crystal, space group, case, theory, volume [Å^3/atom], experimental value
orthorhombic Al4CO4, "Cmc21, No. 36", uniaxially strained by -0.5% along [100], DFT-r2SCAN, 12.3, unstrained Al4CO4 (Cmc21): volume 12.46 Å³/atom (diffraction)
monoclinic C22H14N2, "P21/c, No. 14", under 1 GPa pressure, HSE06+D3, 8.8, "C22H14N2 (P21/c) at ambient pressure: volume 9.59 Å³/atom (293 K, diffraction)"
monoclinic PbGe3Te4, "Pm, No. 6", -, DFT-HSE06, 30.2, -
tetragonal BaTa4C6, "P4/mmm, No. 123", -, SevenNet-0 (machine-learned potential), 14.9, -
Al2SSe2, I41md, -2.4% uniaxial strain along [110], DFT-PBEsol, 26.8, -
tetragonal BaPtSi3, "I4mm, No. 107", "(001) biaxial strain, ε = -3%", DFT-PBEsol, 18.4, -
tetragonal Mn4PtPd2Ni3, "P4mm, No. 99", -, DFT-PBEsol, 12.9, -
orthorhombic NbV2As, "Cmcm, No. 63", -, DFT-PBEsol, 14.7, -
monoclinic Cu3PSSe3, "Cm, No. 8", -, DFT-HSE06, 19.9, -
tetragonal CaAuGa6, "P4/mmm, No. 123", under 5 GPa pressure, DFT-PBEsol, 18.3, -
orthorhombic Ni2In, "Cmcm, No. 63", uniaxially strained by -1.5% along [100], PET-MAD-S 1.6 (machine-learned potential), 13.5, unstrained Ni2In (P63/mmc): volume 13.56 Å³/atom (diffraction)
monoclinic Ca2Nb2O7, "C2/m, No. 12", -, DFT-PBEsol, 15.8, "Ca2Nb2O7 (Pna21): volume 12.73 Å³/atom (293 K, diffraction)"